With r2SCAN meta-GGA, we obtain for Sn4S2SeTe (space group C2/m) (+1% biaxial strain in the (100) plane) a volume of 27.3 Å³/atom. Calculations on TiNi2Zn (space group Fm-3m) with rev-vdW-DF2 yield a volume of 12.4 Å³/atom. Calculations on Ti4MgZnS8 (space group F-43m) with DFT (PBEsol) (remark: doubtful) yield a magnetic moment of 0.00 μB/atom. With PET-MAD-S 1.6 (machine-learned potential), we obtain for CaBaF₄ (space group R3̄m, rhombohedral) (ε_biax = -1% in the (0001) plane) a volume of 16.4 Å³/atom. With PET-MAD-S 1.6 (machine-learned potential), we obtain for Cd₄MgO₅ (space group P6₃mc, hexagonal) a volume of 15.4 Å³/atom. Calculations on MnSc₂S₄Cl₂ (space group I4/mmm, tetragonal) with MACE-MPA-0 (machine-learned potential) yield a volume of 29.4 Å³/atom. Calculations on Ga2Al5As7 (space group C2) (-3% biaxial strain in the (100) plane) with DFT (PBEsol) yield a volume of 22.2 Å³/atom. Calculations on CoFe (space group Pm-3m) with RPBE yield a magnetic moment of 2.27 μB/atom. As measured, it has a saturation moment per atom of 2.4 μB (nearly complete atomic order). Calculations on rhombohedral Sb (ε_[112̄0] = +1%, uniaxial) with PET-MAD-S 1.6 (machine-learned potential) yield a volume of 31.8 Å³/atom. Experiment gives unstrained Sb (R-3m) a volume of 29.99 Å³/atom (78 K, diffraction). Calculations on Ni₃B (space group Pnma, orthorhombic) with DFT (PBEsol) yield a volume of 9.1 Å³/atom. When Ni3B (Pnma) is measured, the volume is 9.48 Å³/atom (293 K, diffraction). Calculations on MoTiHf₂Si₄ (space group Pmmm, orthorhombic) (at p = 12 GPa) with DFT-LDA yield a density of states within about 0.2 eV of the Fermi level of 0.606 states/eV per atom. With DFT (PBE), we obtain for ZrSi2O6 (space group C222) (+4.5% shear strain between [001] and [100]) a mean distance to the nearest neighbour of 1.667 Å, a shortest distance from Si to its first shell of neighbours of 1.625 Å and a longest distance from Si to its first shell of neighbours of 1.634 Å. Calculations on Al₃GaO₆ (space group Pm, monoclinic) with SevenNet-l3i5 (machine-learned potential) yield a formation energy of -2.64 eV/atom. With DFT (PBE), we obtain for VMnCa₂O₆ (space group P4/mmm, tetragonal) a density of states within about 0.2 eV of the Fermi level of 0.212 states/eV per atom, a spin polarisation near the Fermi level of -29.13 % and a largest spin moment on one atom of 2.716 μB. With r²SCAN+rVV10, we obtain for Mo₃TaS₂Te₆ (space group P6̄m2, hexagonal) a density of states within about 0.4 eV of the Fermi level of 0.398 states/eV per atom. Calculations on AlAg (space group P6̄m2, hexagonal) with DFT (PBEsol) yield a volume of 16.3 Å³/atom. When AlAg (R-3m) is measured, the volume is 17.18 Å³/atom (diffraction). Calculations on AsNbO₄ (space group P1̄, triclinic) with r2SCAN meta-GGA yield a lowest optical phonon at the zone centre (negative if imaginary) of 68.48 cm⁻¹, a mean electronic relative permittivity of 4.836 and a long-wavelength refractive index (mean over directions) of 2.199. Calculations on CaPbTi2O6 (space group Pmm2) with SevenNet-l3i5 (machine-learned potential) yield a shear modulus (Hill average) of 34.61 GPa, a Young's modulus (Hill average) of 88.29 GPa, a Poisson's ratio (Hill average) of 0.275, a longitudinal speed of sound in a polycrystal of 4.571 km/s, a transverse speed of sound in a polycrystal of 2.545 km/s and an elastic Debye temperature of 353.1 K. With MACE-MPA-0 (machine-learned potential), we obtain for SnGe₂N₄ (space group Pm, monoclinic) (ε_[100] = -1.5%, uniaxial) a volume of 14.0 Å³/atom. Calculations on ScYN₂ (space group P4/mmm, tetragonal) (uniaxial strain ∥ [110]: +2%, transverse dimensions constant) with SevenNet-0 (machine-learned potential) yield a lowest optical phonon at the zone centre (negative if imaginary) of 111.0 cm⁻¹. With DFT (PBEsol), we obtain for CoCuAl (space group Imma) a density of states within about 0.2 eV of the Fermi level of 0.609 states/eV per atom, a spin polarisation near the Fermi level of -30.45 % and a largest spin moment on one atom of 0.935 μB. Calculations on ScInN₂ (space group P4̄m2, tetragonal) with DFT-LDA yield a hole mass (harmonic mean over directions) of 1.108 m_e. With DFT (PBEsol), we obtain for L21 Co₂ZnGe a mean Fermi velocity of 2.663 10⁵ m/s and a largest spin moment on one atom of 0.099 μB. With DFT-LDA, we obtain for WNbSe₂Te₂ (space group P3m1, trigonal) (remark: doubtful: it includes the strain energy of another functional's geometry) a formation energy of -0.49 eV/atom. With GFN1-xTB (tight binding), we obtain for AlGa₂InAs₄ (space group P4̄m2, tetragonal) (ε_[100] = -1.2%, uniaxial) a lowest optical phonon at the zone centre (negative if imaginary) of 29.54 cm⁻¹. With DFT-LDA, we obtain for SnSiO₄ (space group I4₁md, tetragonal) (remark: doubtful: it includes the strain energy of another functional's geometry) a formation energy of -2.43 eV/atom. With DFT (PBE), we obtain for GaCuAsCl (space group I2₁2₁2₁, orthorhombic) (ε_biax = -2.4% in the (100) plane) a lattice constant a of 5.933 Å, a lattice constant b of 5.815 Å, a lattice constant c of 10.50 Å, a density of 4.468 g/cm³, a mean distance to the nearest neighbour of 2.402 Å and a shortest distance from Ga to its first shell of neighbours of 2.405 Å. With DFT (PBE), we obtain for Pt₃IrGe₂Si₂ (space group Pm, monoclinic) a volume of 15.8 Å³/atom. Calculations on Pb2CdSe3 (space group Immm) with DFT (PBE) yield a volume of 27.9 Å³/atom. Calculations on Cu4ICl3 (space group P-43m) (-1% biaxial strain in the (111) plane) with r2SCAN meta-GGA (remark: without LO-TO splitting) yield a highest zone-center phonon of 227 cm-1. Calculations on RbBr (space group Fm3̄m, cubic) (using the KBr cell parameters) with HSE06 hybrid DFT yield a calculated smallest direct gap of 5.700 eV. In experiments on unstrained RbBr (Fm-3m), the band gap is 7.7 eV (single crystal). Calculations on PbLi₂NAs (space group P4/mmm, tetragonal) (ε_biax = +0.5% in the (001) plane) with DFT (PBE) yield a density of states within about 0.2 eV of the Fermi level of 0.584 states/eV per atom, an energy relative to the unstrained cell of 0.248 meV/atom and a mean in-plane stress, positive in tension of 0.674 GPa.